crystal	space group	theory	atomic volume [Å3/atom]	measured
LaCuSb2	P4/nmm, no. 129	PBEsol	24.0	-
Ag2Se	P212121	MACE-MPA-0+D3(BJ) (machine-learned potential)	19.5	volume = 19.86 Å³/atom (290 K, diffraction)
CrMoO6	P21/m, no. 11	rev-vdW-DF2	12.3	-
ordered Si0.5Ge0.5O2	P21, no. 4	PBEsol	15.6	-
AgCuNiSn	F-43m	PBE	15.4	-
Ge5Si	Imm2, no. 44	r2SCAN	22.3	-
rock-salt PbSe	-	PBE	29.9	volume = 28.71 Å³/atom (diffraction)
ordered In0.5Ga0.5As0.75P0.25	Fmm2, no. 42	PBEsol	24.6	-
ordered SrS0.25Se0.75	R-3m, no. 166	PBEsol	29.0	-
WMoC	P21212, no. 18	PBE	12.6	-
tetragonal LaVO4	-	r2SCAN	15.2	LaVO4 (P21/c): volume = 13.91 Å³/atom (diffraction)
Li2CN2	I4/mmm, no. 139	PBE	11.9	volume = 11.78 Å³/atom (diffraction)
ordered Hf0.5Zr0.25Ti0.25O2	I-4, no. 82	PBEsol	10.7	-
Ga7As4Sb3	R3	r2SCAN+SOC	25.2	-
Li2AgGe	R-3m, no. 166	SevenNet-l3i5 (machine-learned potential)	15.6	volume = 15.20 Å³/atom (150 K, diffraction)
KLiNb2O6	R3	MACE-MPA-0+D3(BJ) (machine-learned potential)	12.7	-
PtNiAl2	Pmmm, no. 47	MACE-MPA-0 (machine-learned potential)	13.3	-
SnSTe	P3m1, no. 156	r2SCAN+D3(BJ)	27.4	-
Na6AsPS8	P-4	PET-OMat-S+D3(BJ) (machine-learned potential)	20.6	-
ordered Ga0.5Al0.5Sb0.5As0.5	R3m, no. 160	r2SCAN	25.8	-
BiSb3SeSTe4	Cm, no. 8	SevenNet-l3i5+D3(BJ) (machine-learned potential)	29.5	-
CaHfNP	R3m, no. 160	PBE	16.7	-
TaNbO5	P2/m, no. 10	PET-OMat-S (machine-learned potential)	18.2	-
CdSc2Se4	P-42m, no. 111	r2SCAN	29.7	-